Computed values

Within vdW-DF3-opt2, CsMg<sub>2</sub>P<sub>2</sub>Rb (P4mm) is found to have a volume per atom of 27.3 Å^3/atom.
Within GGA-PBEsol, Ag<sub>2</sub>GeHgSe<sub>4</sub> (I-4) is found to have a volume per atom of 25.9 Å^3/atom.
B<sub>3</sub>N<sub>2</sub>P (I-4m2) was studied in r²SCAN, where its volume per atom equals 7.7 Å^3/atom.
InN<sub>4</sub>Sc<sub>2</sub>Y (P-42m) was studied in r²SCAN, where its volume per atom equals 15.6 Å^3/atom.
HfPd (Pmma) was studied in GGA-PBEsol, where its volume per atom equals 17.6 Å^3/atom.
Within PET-OMat-S (machine-learned potential), Ti4Ni4In2BiSb (I-4) is found to have a volume per atom of 17.8 Å^3/atom.
Within GGA-PBEsol, CsF<sub>6</sub>Rb<sub>2</sub>Rh (Fm-3m) is found to have a volume per atom of 20.4 Å^3/atom.
Within r2SCAN+D3(BJ), CuBrCl (P21/m) (remark: doubtful) is found to have a volume per atom of 23.4 Å^3/atom.
Ba<sub>2</sub>La<sub>4</sub>O<sub>7</sub>S (R3m) (+1.5% biaxial strain in the (0001) plane) was studied in r2SCAN+SOC, where its volume per atom equals 22.0 Å^3/atom.
Pd<sub>2</sub>Ti<sub>3</sub>W (Cmmm) was studied in HSE, where its volume per atom equals 15.6 Å^3/atom.
Ti2ZnGe3 (Amm2) was studied in HSE, where its volume per atom equals 15.6 Å^3/atom.
AsMg<sub>2</sub>P<sub>3</sub> (C2) was studied in HSEsol+SOC, where its volume per atom equals 21.6 Å^3/atom.
TaVB4 (Immm) was studied in PET-OMat-S (machine-learned potential), where its volume per atom equals 8.6 Å^3/atom.
CaZn2P2 (P-3m1) (+3% uniaxial strain along [11-20]) was studied in r²SCAN, where its volume per atom equals 19.3 Å^3/atom. When unstrained CaZn2P2 (P-3m1) is measured, the volume is 19.31 Å³/atom (diffraction).
Within r²SCAN, ReSiTa (P-62m) is found to have a volume per atom of 14.7 Å^3/atom.
Within MS1, BrH<sub>2</sub>I<sub>3</sub>Na<sub>2</sub> (Fmm2) is found to have a volume per atom of 29.7 Å^3/atom.
Ra4AsP3H4 (R3m) was studied in GGA-PBEsol, where its volume per atom equals 26.2 Å^3/atom.
Within GGA-PBEsol, half-Heusler LuNiSb (at 8 GPa) is found to have a volume per atom of 18.5 Å^3/atom. Experimentally, LuNiSb (F-43m) at ambient pressure has a volume of 20.04 Å³/atom (diffraction).
Within WC, β-MoGe2 (I4/mmm) is found to have a volume per atom of 15.1 Å^3/atom. Measurements on MoGe2 (Pnma) find a volume of 15.65 Å³/atom (diffraction).
AgAl<sub>2</sub>LiTe<sub>4</sub> (I-4) was studied in GGA-PBEsol, where its volume per atom equals 29.6 Å^3/atom.
AuCuPd (I4mm) was studied in SOGGA11 (remark: doubtful: it relaxed to a cell whose proportions differ from the given one's by over 8%), where its volume per atom equals 15.0 Å^3/atom.
S<sub>3</sub>SeSr<sub>6</sub>Te<sub>2</sub> (C2) was studied in PET-OMAD-S (machine-learned potential), where its volume per atom equals 30.2 Å^3/atom.
Within r2SCAN+rVV10, HfTiN2O (I4mm) is found to have a volume per atom of 15.6 Å^3/atom.
TiNi2 (Fd-3m) (+1.6% uniaxial strain along [001]) was studied in SCAN+rVV10, where its volume per atom equals 12.1 Å^3/atom.
Within PET-OMat-S (machine-learned potential), C<sub>3</sub>TiZr<sub>2</sub> (I4/mmm) is found to have a volume per atom of 12.2 Å^3/atom.
Within EAM (force field), AlCo<sub>3</sub>W<sub>2</sub> (Cmmm) (-3.6% biaxial strain in the (001) plane) (remark: doubtful: it relaxed to a cell whose proportions differ from the given one's by over 8%) is found to have a volume per atom of 13.4 Å^3/atom.
Within PET-OMat-S (machine-learned potential), C<sub>6</sub>PbSi<sub>5</sub> (P-4m2) is found to have a volume per atom of 11.6 Å^3/atom.
Within MACE-MPA-0+D3(BJ) (machine-learned potential), CdMg<sub>4</sub>Se<sub>6</sub>Zn (P1) is found to have a volume per atom of 26.0 Å^3/atom.
F<sub>6</sub>KNaTi (P312) was studied in HSE, where its volume per atom equals 16.9 Å^3/atom.
Within vdW-DF2, zinc-blende CdS (+1.5% uniaxial strain along [111]) is found to have a volume per atom of 28.2 Å^3/atom. Experiment gives unstrained CdS (F-43m) a volume of 24.81 Å³/atom (diffraction).
Within PET-OMat-S (machine-learned potential), AuI<sub>4</sub>Rb<sub>5</sub> (I4/mmm) (+1% biaxial strain in the (001) plane) is found to have a volume per atom of 52.3 Å^3/atom.
Within HSE06+D3(BJ), S<sub>4</sub>SnTe (P2/m) is found to have a volume per atom of 22.4 Å^3/atom.